DFT results

We ran MS2 on Mg3Cd4ZnO8 (Pmm2) and found that its computed widest gap near the Fermi level is 0.670 eV and its computed gap between filled and empty levels is 0.670 eV.
Measurements on undoped Ag2S (P21/c) find a band gap of 1.0 eV (diffuse reflectance spectroscopy). When Pt substituting for Ag (6-fold site) in Ag2S (Cmcm) (1 in 16) is calculated with r²SCAN, the computed widest gap near the Fermi level is 1.046 eV and the computed gap between filled and empty levels is 0.000 eV.
When rhombohedral Rb₄CaBr₆ (R3̄c) is calculated with HSE06, the computed widest gap near the Fermi level is 5.329 eV and the computed gap between filled and empty levels is 5.329 eV.
When Te(Ge) (4-fold site) in monoclinic CaGe₂O₅ (1 in 8) is calculated with DD-RSH-CAM, the computed widest gap near the Fermi level is 5.117 eV and the computed gap between filled and empty levels is 5.117 eV.
When a neutral Ge interstitial in SnGeSi4N8 (I-4) (28-atom cell) is calculated with B3LYP, the computed widest gap near the Fermi level is 1.783 eV and the computed gap between filled and empty levels is 1.783 eV.
As measured, undoped BaO (Fm-3m) has a band gap of 4.2 eV (single crystal). When Sr(Ba) in tetragonal BaO (P4₂/mnm) (1 in 16) is calculated with r2SCAN+D3(BJ), the computed widest gap near the Fermi level is 2.010 eV and the computed gap between filled and empty levels is 2.010 eV.
We ran AM05 on cubic ZrRhAs (F4̄3m) and found that its computed widest gap near the Fermi level is 1.272 eV and its computed gap between filled and empty levels is 1.272 eV.
We ran WC on TaNb3O10 (P1) and found that its computed widest gap near the Fermi level is 2.187 eV and its computed gap between filled and empty levels is 2.187 eV.